First-principles data

Formula; Space group; Case; Functional; Remark; ω_max(Γ) [1/cm]; measured
TaWS4; -; two-dimensional (2D) nanosheet, in-plane εxx = εyy = +2.4%; PET-OMat-S (machine-learned potential); without LO-TO splitting; 393; -
InScNP; P3m1; +2.25% biaxial strain in the (0001) plane; PET-OMAD-S (machine-learned potential); without LO-TO splitting; 477; -
ZnPbSe2; P4mm; -; MACE-MPA-0 (machine-learned potential); without LO-TO splitting; 167; -
1T-HfS2; P-3m1; -; LDA; without LO-TO splitting; 340; highest zone-centre phonon = 337.4 cm⁻¹ (1T, single crystal, 300 K, Raman scattering)
LiI; P63mc; -; vdW-DF-cx; without LO-TO splitting; 303; LiI (Fm-3m): highest zone-centre phonon = 144 cm⁻¹ (film, far-infrared transmission)
GeSSe; -; two-dimensional (2D) nanosheet; PW91; without LO-TO splitting; 352; -
CdScGaC2; No. 115; at the lattice parameters of MgScGaC2; SevenNet-0 (machine-learned potential); without LO-TO splitting; 541; -
CoCu3Al3; R3m; -; MACE-MPA-0 (machine-learned potential); without LO-TO splitting; 290; -
Ga2AlNAs2; No. 156; -; MACE-MPA-0 (machine-learned potential); without LO-TO splitting; 552; -
HfW; No. 221; under biaxial strain of +0.8% in the (110) plane; PET-OMAD-S (machine-learned potential); without LO-TO splitting; 167; -
zinc-blende aluminum arsenide; No. 216; -; PBEsol; without LO-TO splitting; 353; highest zone-centre phonon = 363 cm⁻¹ (zinc blende, Raman)
Sn3HfF10; No. 47; -; SevenNet-0 (machine-learned potential); without LO-TO splitting; 498; -
B11 TiAg; No. 129; -1.5% strain applied along the [100] axis; PET-MAD-S 1.6 (machine-learned potential); without LO-TO splitting; 303; -
zinc silicon nitride; No. 160; under biaxial strain of +1.2% in the (0001) plane; LDA; without LO-TO splitting; 1004; -
TaRu11; No. 155; -; GFN1-xTB (tight binding); without LO-TO splitting; 212; -
MgZn3S2Se2; No. 156; -0.75% strain applied along the [0001] axis; PBE; without LO-TO splitting; 367; -
B19 TiPd; -; uniaxial [010] strain of +4.5%, laterally clamped; PET-MAD-S 1.6 (machine-learned potential); without LO-TO splitting; 221; -
zirconium titanate; No. 115; -; PET-OMat-S (machine-learned potential); without LO-TO splitting; 652; ZrTiO4 (zirconium titanate, Zr/Ti disordered, Pbcn): highest zone-centre phonon = 790 cm⁻¹ (powder, Raman spectroscopy)
Co7Cu3; No. 38; -; PET-OMat-S (machine-learned potential); without LO-TO splitting; 279; -
magnesium germanium nitride; No. 160; -; PBE; without LO-TO splitting; 797; -
NiAs-type TiAs; P63/mmc; +0.8% biaxial strain in the (0001) plane; PET-MAD-S 1.6 (machine-learned potential); without LO-TO splitting; 257; -
MgCdTe2; No. 115; -; PBEsol; without LO-TO splitting; 255; -
ZrSi4C5; No. 156; -; PET-OMAD-S (machine-learned potential); without LO-TO splitting; 878; -
mackinawite (FeS); P4/nmm; -; rVV10; without LO-TO splitting; 390; -